Crystal; Symmetry; Case; Functional; Atomic volume [Å^3/atom]; observed
ordered Sc0.875Al0.125N; I4/mmm, no. 139; -; HSE06; 11; -
MgBeGe2P4; I-4, no. 82; -; r2SCANh; 20; -
Rb2LiBi; Cmcm, no. 63; -; SG4; 41; -
Zr2NbVN4; Pmm2; -; r2SCAN+rVV10; 11; -
LaN2; C2/c, no. 15; -; GAM; 16; -
ZrTi2NbN4; R3m; -; r2SCAN; 10; -
ordered AlP0.5As0.25Sb0.25; Pmm2, no. 25; -; r2SCAN; 23; -
InB4NAs4; R3m, no. 160; -; GFN1-xTB (tight binding); 13; -
NbW2Mo; F-43m, no. 216; -; r2SCAN; 16; -
BSe; R-3m, no. 166; (0001) plane strained biaxially by +2%; MACE-MPA-0+D3(BJ) (machine-learned potential); 18; -
GeP2; Pa-3; -; HSE12s; 17; -
ZrZnGa2; P4/mmm, no. 123; -; AM05; 16; -
ScInSe2; Cm, no. 8; -; MACE-MPA-0 (machine-learned potential); 26; -
Mg2V2O7; C2/m, no. 12; -; r2SCAN+D3(BJ); 12; Mg2V2O7 (P-1): volume 12.13 Å³/atom (diffraction)
MgCd2ZnSO3; Pm, no. 6; [010] axis strained uniaxially by +1.6%; SevenNet-0 (machine-learned potential); 16; -
MgHg5Se4Te2; P3m1; -; PET-OMAD-S (machine-learned potential); 30; -